CrTi16V7O40 (chromium titanium vanadium oxide) [No. 1] | r2SCAN+U | bulk modulus: 190 GPa
spinel ZnCr2O4 | r2SCAN | net magnetic moment: 0.00 μB per atom
PbGeO3 [No. 148] | r2SCAN | binding energy of a hydrogen-like acceptor: 235.5 meV | orbital radius of a hydrogen-like acceptor: 3.7 Å | binding energy of a hydrogen-like donor: 231.2 meV | orbital radius of a hydrogen-like donor: 3.7 Å | static permittivity that screens a point charge: 8.6
hexagonal diamond Si [P63/mmc] | HSE06 | calculated band gap: 0.96 eV [measured: band gap 1.2 eV (4-layer polytype, optical transmission)]
CsCuMoS4 (cesium copper molybdenum sulfide) [No. 82], (130) face | r2SCAN | surface energy: 0.15 J/m²
PtBi2 [P31m] | r2SCAN+rVV10 | net magnetic moment: 0.00 μB per atom
RePt3 intermetallic [No. 166] | r2SCAN | formation energy: -0.08 eV per atom
Ge4Se3S [No. 166] | the study of doping limits (r2SCAN+rVV10, against HSE06's band edges) | p-type doping limit above the valence-band top: -0.99 eV | n-type doping limit below the conduction-band bottom: 0.47 eV
MoReO6 (molybdenum rhenium oxide) [No. 123] | r2SCAN | density: 5.87 g/cm³ | energy above competing phases: 41 meV/atom | cohesive energy: 5.65 eV/atom | states at Fermi level: 0.16 per eV per atom
G-La2Si2O7 | r2SCAN | formation energy: -3.48 eV per atom
Ca3SiF10 [No. 12] | r2SCAN | calculated band gap: 6.10 eV
LaTh3Ru4 [P21/m], no spin | r2SCAN | formation energy: -0.44 eV per atom
BaO (barium oxide) [No. 194] | r2SCAN | elongation of the equilibrium shape: 1.22 | flatness of the equilibrium shape: 1 | share of the equilibrium shape on its main form of face: 38 % | mean surface energy of the equilibrium shape: 0.63 J/m² | formation energy of a 5 nm particle: -2.644 eV per atom | sphericity of the equilibrium shape: 0.94
K7LaIrTa7O24 [No. 160] | r2SCANh | volume: 12.6 Å³ per atom
Pb2MgZn7Sn2O8 [P1], (001) surface | r2SCAN | adsorption energy of whole H2O in r2SCAN: -1.51 eV
HfTaNbC3 (hafnium tantalum niobium carbide) [No. 12] | r2SCAN | bulk modulus: 299 GPa